When CdAl4Sb4S (R3m) is calculated with Boltzmann equation in r2SCAN, the share of the lattice thermal conductivity that is tunnelling between modes at 300 K by the Boltzmann equation in r2SCAN is 0.47 %, the ratio of the lattice thermal conductivity in r2SCAN at 300 K in the best direction to that in the worst is 1.9, the lattice thermal conductivity in r2SCAN at 300 K in the worst direction is 7.91 W/(m K), the mean width of the phonons, as a share of their frequency, in r2SCAN at 300 K is 0.6 % and the mean lattice thermal conductivity at 300 K by the Boltzmann equation in r2SCAN is 12.66 W/(m K).
When NaNbO3 (Pbcm) is measured, the smallest direct gap is 4.45 eV (295 K, spectroscopic ellipsometry). When NaNbO3 (Pnma) is calculated with r²SCAN, the computed least direct gap is 2.52 eV.